| Crystal | Symmetry | Case | measured | Method | Result |
|---|---|---|---|---|---|
| Mo1 Ti1 V2 | - | film with its surfaces parallel to the (110) planes, about 9 Å thick, with hafnium in place of the outermost titanium | - | r2SCAN | electronic density of states near the Fermi level (within about 0.2 eV) 1.397 states/eV per atom |
| tetragonal Ba1 Ga1 Zn3 | I4mm | - | - | LDA | electronic density of states near the Fermi level (within about 0.2 eV) 0.608 states/eV per atom |
| tetragonal La1 N1 Rh2 Si2 (100) surface | I4/mmm | 6.0 Å slab | - | SOGGA | electronic density of states near the Fermi level (within about 0.2 eV) 0.604 states/eV per atom |
| tetragonal Ca2 Cu4 Mg1 (101) surface | I4/mcm | 12.0 Å slab | - | HSE06 | electronic density of states near the Fermi level (within about 0.2 eV) 0.391 states/eV per atom |
| tetragonal Au2 Cu1 (001) surface | I4/mmm | 16.5 Å slab | - | PBEsol | electronic density of states near the Fermi level (within about 0.2 eV) 0.274 states/eV per atom |
| rhombohedral Mn3 N2 | R3̄c | - | Mn3 N2 (I4/mmm): ordered moment 3.4 μB (for Mn, 11 K, neutron powder diffraction) | r²SCAN+rVV10 | electronic density of states near the Fermi level (within about 0.2 eV) 0.681 states/eV per atom; spin polarisation in the vicinity of the Fermi level 43.84 %; maximum spin magnetic moment on a single atom 3.055 μB |
| Y5SbBi4 | I4/m | - | - | WC | electronic density of states near the Fermi level (within about 0.2 eV) 0.156 states/eV per atom |
| Zr4Al | I4/m | (001) surface, 4.2 Å film | - | optB88-vdW | electronic density of states near the Fermi level (within about 0.2 eV) 1.380 states/eV per atom |
| orthorhombic Nb1 W1 (010) surface | Cmmm | 4.5 Å slab | - | PBEsol | electronic density of states near the Fermi level (within about 0.2 eV) 1.202 states/eV per atom |
| PtTe2 | P63mc | - | - | HISS+SOC | electronic density of states near the Fermi level (within about 0.2 eV) 0.262 states/eV per atom |
| cubic Cr4 S8 Sn1 (110) surface | F4̄3m | 10.6 Å slab | - | TM | electronic density of states near the Fermi level (within about 0.2 eV) 0.259 states/eV per atom; spin polarisation in the vicinity of the Fermi level 99.90 %; maximum spin magnetic moment on a single atom 2.997 μB |
| Pt2PdGe4 | R-3m | (11-20) surface, 4.0 Å film | - | r²SCAN+SOC | electronic density of states near the Fermi level (within about 0.2 eV) 0.573 states/eV per atom |
| hexagonal Hf1 Mo2 N3 (101̄0) surface | P6₃22 | 8.7 Å slab | - | WC | electronic density of states near the Fermi level (within about 0.2 eV) 0.477 states/eV per atom |
| orthorhombic Ca1 Ga2 Ni1 | Cmcm | - | - | vdW-DF | electronic density of states near the Fermi level (within about 0.2 eV) 0.469 states/eV per atom |
| tetragonal Ba1 P1 Ru1 | P4/nmm | - | - | optB88-vdW | electronic density of states near the Fermi level (within about 0.2 eV) 0.578 states/eV per atom |
| Zr4CSb2As | P-3m1 | (11-20) surface, 5.4 Å film | - | HSE06 | electronic density of states near the Fermi level (within about 0.2 eV) 0.257 states/eV per atom |